DFT results

compound  symmetry  theory  average volume per atom [Å³/atom]  observed
Ba2InSbSe5  No. 36  r²SCAN  30.8  volume = 29.56 Å³/atom (153 K, diffraction)
Ag2VI3O11  No. 61  r2SCAN+D3  14.0  -
GdPt2  No. 227  PBEsol  18.4  volume = 18.54 Å³/atom (diffraction)
AlBr3  P21/c  PET-OMat (a learned potential that was trained on PBE), at its own relaxed structure and not DFT's  47.2  volume = 34.16 Å³/atom (293 K, diffraction)
BiCuOSe  No. 129  r2SCAN+D4  17.1  -
Ag2WO4  Pnn2  revTPSS  13.5  -
monoclinic CrCl3  -  r²SCAN  23.6  CrCl3 (P3212): volume = 22.60 Å³/atom (diffraction)
δ-AlO(OH)  No. 31  BLYP  7.5  volume = 7.05 Å³/atom (diffraction)